Simulation summary

compound  space group  case  theory  remark  highest phonon wavenumber at q = 0 (without LO–TO splitting) [cm-1]  expt.
Hf2Zr2TiN5  R-3m  -  PET-OMat-S (machine-learned potential)  without LO-TO splitting  536  -
TiGe3O8  Immm  same cell size and shape as TiSi3O8  DFT-PBE  without LO-TO splitting  958  -
WTiO4  Cmmm  -  DFT-PBEsol  without LO-TO splitting  689  -
GaAlNP  P3m1  -  DFT-PBEsol  without LO-TO splitting  544  -
β-Sn3N4  -  -  PET-MAD-S 1.6 (machine-learned potential)  without LO-TO splitting  756  -
MgPbSSe  P3m1  -  DFT (LDA)  without LO-TO splitting  333  -
In2AlP3  Imm2  -  DFT-PBEsol  without LO-TO splitting  418  -
MoSSe  -  sheet, -3% biaxial strain in its plane  DFT-PBEsol  without LO-TO splitting  438  -
Zn2SSe  P3m1  +2% axial strain in the [11-20] direction  DFT-PBE  without LO-TO splitting  283  -
Ba2Ge2Se3Te3  Cm  -  PET-OMat-S (machine-learned potential)  without LO-TO splitting  228  -
TaNbW2Al12  Pmmm  -  PET-OMat-S (machine-learned potential)  without LO-TO splitting  369  -
GaN  P6_3/mmc  -  DFT-PBE  without LO-TO splitting  576  GaN (F-43m): highest zone-centre phonon = 552 cm⁻¹
ZnSnSb2  I-42d  at 2 GPa  optB88-vdW  without LO-TO splitting  215  -
InAlPSb  Pmm2  same cell size and shape as GaAlPSb  PET-OMat-S (machine-learned potential)  without LO-TO splitting  423  -
CsCl-type BeNi  -  -  DFT-r2SCAN  without LO-TO splitting  506  -
Ti5TaC4  P3m1  -  PET-OMat-S (machine-learned potential)  without LO-TO splitting  666  -
TaNiSi  F-43m  -  DFT (LDA)  without LO-TO splitting  323  -
cubic LaH3  -  +1% axial strain in the [110] direction  DFT-PBE  without LO-TO splitting  939  -
2H-GaSb  -  +3.38% shear deformation between [1-100] and [11-20]  PBEsol+D3  without LO-TO splitting  229  unstrained GaSb (zinc blende, F-43m): highest zone-centre phonon = 225.6 cm⁻¹ (Raman scattering)
W5Mo3  R32  -  PET-OMat-S (machine-learned potential)  without LO-TO splitting  257  -
ScHf4AlN2  P-6m2  -  MACE-MPA-0 (machine-learned potential)  without LO-TO splitting  420  -
TaNbC2  P-6m2  same cell size and shape as TaNbN2  DFT-PBEsol  without LO-TO splitting  744  -
K2NiO2  I4/mmm  -1% biaxial strain parallel to (001)  PET-OMat-S (machine-learned potential)  without LO-TO splitting  768  -
BaMgSeTe  R3m  -  SevenNet-l3i5+D3(BJ) (machine-learned potential)  without LO-TO splitting  204  -
AlSb  R-3m  -  DFT-PBEsol  without LO-TO splitting  189  AlSb (F-43m): highest zone-centre phonon = 319 cm⁻¹ (infrared reststrahlen reflectivity)
W3MoO12  Cm  -  CHGNet 0.3.0 (machine-learned potential)  without LO-TO splitting  979  -
B11 TiAg  P4/nmm  -  DFT-PBEsol  without LO-TO splitting  289  -
TiO2  Fm-3m  same cell size and shape as ZrO2  DFT-PBE  without LO-TO splitting  428  unstrained TiO2 (rutile, P42/mnm): highest zone-centre phonon = 826 cm⁻¹ (B2g, highest Raman-active mode)
Al2ZrO5  Cmcm  -  MACE-MPA-0 (machine-learned potential)  without LO-TO splitting  816  -
PbZnTe2  P3m1  -  PBE+D3  without LO-TO splitting  167  -
hexagonal ZnTe  P6_3mc  -  Stillinger-Weber (force field)  without LO-TO splitting  280  ZnTe (F-43m): highest zone-centre phonon = 176.8 cm⁻¹ (inelastic neutron scattering at room temperature)
In2PAs  P-4m2  -  GFN1-xTB (tight binding)  without LO-TO splitting  327  -